Calculations on TaRuCoPt in Pmmm with rSCAN yield a calculated bandgap energy of 0.0 eV.
Calculations on Mg2KAlTe4 in I-42m with DFT-HSE06 yield a calculated bandgap energy of 2.6 eV.
Calculations on tetragonal Be4KAs3 in P4/mmm, #123 with r2SCAN+SOC yield a calculated bandgap energy of 0.7 eV.
With HSEsol, we obtain for tetragonal CuCo2Ti3 in P4/mmm, #123 (+1.5% [001]/[100] shear strain) a calculated bandgap energy of 0.0 eV.
Calculations on monoclinic YLuO4 in Cm, #8 with DD-RSH-CAM yield a calculated bandgap energy of 7.3 eV.
With HSEsol, we obtain for monoclinic Pd2PtSe6 in C2/m, #12 a calculated bandgap energy of 0.0 eV.
Calculations on tetragonal Ag3Ni4W in I4/mmm, #139 with r2SCAN+rVV10 yield a calculated bandgap energy of 0.0 eV.
Calculations on orthorhombic NbGeO4 in Cmmm, #65 ((001) biaxial strain, ε = -2%) with DFT-HSE06 yield a calculated bandgap energy of 0.0 eV.
With N12, we obtain for CaScPb6 in P4/mmm (on the lattice of CaScIn6) a calculated bandgap energy of 0.0 eV.
Calculations on hexagonal PtLa2As2 in P6_3/mmc, #194 ((0001) biaxial strain, ε = +1.5%) with DFT-HSE06 yield a calculated bandgap energy of 0.0 eV.
Calculations on Mg2Sc2Ti in I4/mmm (+1.5% shear strain between [001] and [110]) with MVS yield a calculated bandgap energy of 0.0 eV.
With evGW0@r2SCAN, we obtain for orthorhombic HfBa2OS3 in Immm, #71 a calculated bandgap energy of 3.2 eV.
With DFT-PBEsol, we obtain for orthorhombic Cu4CdCaO6 in Pmm2, #25 a calculated bandgap energy of 0.0 eV.
With DFT (LDA), we obtain for tetragonal SnCu2BaGe in I4mm, #107 ((001) biaxial strain, ε = +2.4%) a calculated bandgap energy of 0.0 eV.
With DFT-HSE06, we obtain for monoclinic CaSrBa2Li4P4 in C2/m, #12 (+0.75% uniaxial deformation along [100]) a calculated bandgap energy of 1.6 eV.
With GW (G0W0 from PBE), we obtain for trigonal InAl5P2As4 in P3m1, #156 (-1% uniaxial deformation along [1-100]) a calculated bandgap energy of 1.2 eV.
With DFT-HSE06, we obtain for rhombohedral In4Au3AgO8 in R-3m, #166 a calculated bandgap energy of 1.3 eV.
With PBE0-1/3, we obtain for monoclinic C22H14N2O2S in C2/c, #15 (ε_biax = +1.6% in the (100) plane, all other strains zero) a calculated bandgap energy of 3.8 eV.
With B3LYP, we obtain for triclinic Ni2BrCl3 in P-1, #2 (ordered P-1 structure with 43% unlike-atom pairs) a calculated bandgap energy of 2.5 eV.
With DFT-PBEsol, we obtain for tetragonal Al2ScLaO6 in P4/mmm, #123 (at 3 GPa) a calculated bandgap energy of 2.0 eV.
Calculations on tetragonal TiPb2O4 in I4/mmm, #139 (at 9 GPa) with RS-DDH yield a calculated bandgap energy of 2.1 eV.
In the lab, SnO2 (Pbcn) shows a band gap of 3.74 eV (film, optical transmission). With TASK, we obtain for scrutinyite-type SnO2 (+1.2% uniaxial deformation along [001]) a calculated bandgap energy of 2.9 eV.
Calculations on tetragonal SnAlAu2Ba in P4/nmm, #129 (at 2 GPa) with DFT-HSE06 yield a calculated bandgap energy of 0.0 eV.
With DFT-PBEsol, we obtain for monoclinic Co2Ir3W in C2/m, #12 (-1.5% uniaxial deformation along [001]) a calculated bandgap energy of 0.0 eV.